At the rigid-ion Morse (force field) level, Mg₂TiSiO₆ (#146) (under uniaxial strain of +3% in the [0001] direction, other dimensions fixed) shows a strain-induced change in total energy of 7.812 meV per atom and a uniaxial stress σ (positive in tension) of 8.217 GPa. According to DFT-PBE, Y₂STe₂ (#187) has a volume per atom of 34.2 A^3/atom. At the PET-OMAD-S (machine-learned potential) level, SrCuP (strontium copper phosphide) (#194) shows a volume per atom of 20.1 A^3/atom. At the rev-vdW-DF2 level, ScBN₂ (#160) shows a volume per atom of 10.0 A^3/atom. At the DFT-PBEsol level, cubic CsPbBr₃ (#221) shows a computed band gap of 1.45 eV. At the PBE0 level, TlSe-type InTlTe₂ (#140) shows a computed band gap of 1.23 eV. When it is measured, the band gap is 0.86 eV (indirect). According to HSE06@PBE, GaAl2AsSb2 (Pm) (+0.75% shear strain between [010] and [100]) has a computed band gap of 1.03 eV. At the SevenNet-0+D3(BJ) (machine-learned potential) level, Hf2Zr3O10 (R-3m) (at 7.5 GPa) shows a volume per atom of 10.7 A^3/atom. At the DFT-PBEsol level, orthorhombic MgSiN₂ (#33) (biaxially strained by -1.2% in the (010) plane) shows a strain-induced change in total energy of 2.566 meV per atom and a mean in-plane stress (negative in compression) of -3.171 GPa. At the DFT-PBEsol level, intermetallic Fe₇Co₄Ni₃ (#6) shows a unit-cell edge length a of 5.597 Å, a b lattice parameter of 3.445 Å, a cell length c of 7.927 Å, a theoretical density of 8.811 g/cm^3, a mean nearest-neighbor separation of 2.462 Å and a conventional unit-cell parameter β of 98.12 deg. At the PBEsol0 level, Sc2Ge2Te5 (P-3m1) (+3% uniaxial strain along [1-100], other dimensions held) (remark: doubtful: it includes the strain energy of another functional's geometry) shows a strain-induced change in total energy of 12.10 meV per atom. At the PBE+D3(BJ) level, trigonal Se (+1.6% biaxial strain parallel to (101̄0), zero out-of-plane strain) shows a computed lowest direct bandgap of 0.376 eV. When unstrained Se (P3221) is measured, the smallest direct gap is 1.95 eV (at an unstated temperature). According to MACE-MPA-0 (machine-learned potential), ordered Ga₀.₇₅Al₀.₂₅P (#156) (uniaxial strain ∥ [0001]: -2%) has a volume per atom of 20.7 A^3/atom. According to DFT-r2SCAN, ZrNb₂MoN₄ (zirconium niobium molybdenum nitride) (#8) has an electronic density of states near the Fermi level (within about 0.2 eV) of 0.262 states/eV per atom. According to DFT-PBEsol, Cu₂CdSnO₄ (copper cadmium tin oxide) (#149) (biaxially strained by +1% in the (101̄0) plane) has a cell length c of 11.70 Å, a theoretical density of 6.283 g/cm^3, a mean nearest-neighbor separation of 1.916 Å, a shortest O–neighbor distance in the first coordination shell of 1.797 Å, a longest O–neighbour distance in the first coordination sphere of 1.864 Å and a (101̄0) out-of-plane strain of -1.080 %. According to DFT-r2SCAN, ordered Ta₀.₃₇₅Nb₀.₆₂₅ (#47) has a volume per atom of 18.0 A^3/atom.